Calculated properties

When Mg$_{3}$SnS$_{2}$Te$_{2}$ (No. 156) (at 6 GPa) is calculated with PET-OMat-S (machine-learned potential), the volume is 27 Å³ per atom.
We ran DFT-r2SCAN on KTlCu$_{4}$Nb$_{2}$S$_{8}$ (No. 6) (-2% biaxial strain in the (100) plane) and found that its lattice constant a is 5.537 Å, its lattice constant b is 7.279 Å, its lattice constant c is 9.362 Å, its density is 4.286 g/cm³, its mean distance to the nearest neighbour is 2.422 Å and its shortest distance from Nb to its first shell of neighbours is 2.280 Å.
In the lab, unstrained GaS (P63/mmc) shows a volume of 21.57 Å³/atom (diffraction). We ran rev-vdW-DF2 on GaS (R3m) (+3% biaxial strain in the (0001) plane) and found that its volume is 23 Å³ per atom.
When MgCuZn$_{2}$ (No. 65) is calculated with DFT (LDA) (remark: doubtful: it includes the strain energy of another functional's geometry), the formation energy is 0.0 eV per atom.
We ran r²SCAN+D3(BJ) on TiAs$_{2}$S$_{6}$ (No. 146) (+1.5% biaxial strain in the (0001) plane, other dimensions held) and found that its calculated smallest direct gap is 1.599 eV.
We ran r²SCANh on ordered K$_{0.5}$Na$_{0.5}$CuTe (No. 164) and found that its calculated smallest direct gap is 1.719 eV.
When TaNbPt10 (C2/m) is calculated with DFT (LDA) (remark: doubtful: it includes the strain energy of another functional's geometry), the energy of mixing from NbPt5 and TaPt5 in the Cmmm structure is -0.114 meV/atom.
We ran DFT-r2SCAN on KHCl2 (R-3m) and found that its static dielectric constant is 9.
We ran DFT (LDA) on tin monoarsenide (SnAs) (No. 194) and found that its volume is 27 Å³ per atom.
In experiments on BaO (Fm-3m) at ambient pressure, the highest zone-centre phonon is 146 cm⁻¹ (infrared TO mode). When baria (BaO) (No. 194) (at 4 GPa) is calculated with DFT-PBEsol (remark: without LO-TO splitting), the highest zone-center phonon frequency is 294 cm⁻¹.
When Mn$_{2}$Fe (No. 15) is calculated with MEAM (force field), the bulk modulus is 143 GPa.
When SnCd2Zn2Te5 (R3m) is calculated with DFT-PBEsol, the mean electron effective mass is 0.69 electron masses.
We ran DFT-r2SCAN on alpha-hexaboron monoxide (at 2 GPa) and found that its lowest optical phonon at the zone centre (negative if imaginary) is 385.2 cm⁻¹, its mean lattice thermal conductivity at 300 K is 258.0 W/(m K), its lattice thermal conductivity across the c axis at 300 K is 283.3 W/(m K), its lattice thermal conductivity along the c axis at 300 K is 207.3 W/(m K) and its mean lattice thermal conductivity at 300 K with a single isotope of each element is 297.7 W/(m K).
When Nb3Te2 (I4/mmm) (-1% biaxial strain in the (001) plane) is calculated with HSE06+D3(BJ), the volume is 20 Å³ per atom.
We ran DFT-HSE06 on Ta$_{3}$Nb$_{3}$As$_{3}$Sb$_{2}$P (No. 5) (-1.5% biaxial strain in the (001) plane) and found that its energy relative to the unstrained cell is 10.69 meV/atom and its mean in-plane stress, positive in tension is -6.497 GPa.
We ran r²SCAN+SOC on LaMgPtGe$_{2}$ (No. 119) and found that its formation energy is -0.9 eV per atom.